Calculated properties

* PrCo12B6 [R-3m]: DFT (PBE) mean atomic volume 10.1 A^3/atom
* molybdenum (Mo): RPBE mean atomic volume 16.0 A^3/atom [experiment: volume 15.57 Å³/atom (diffraction)]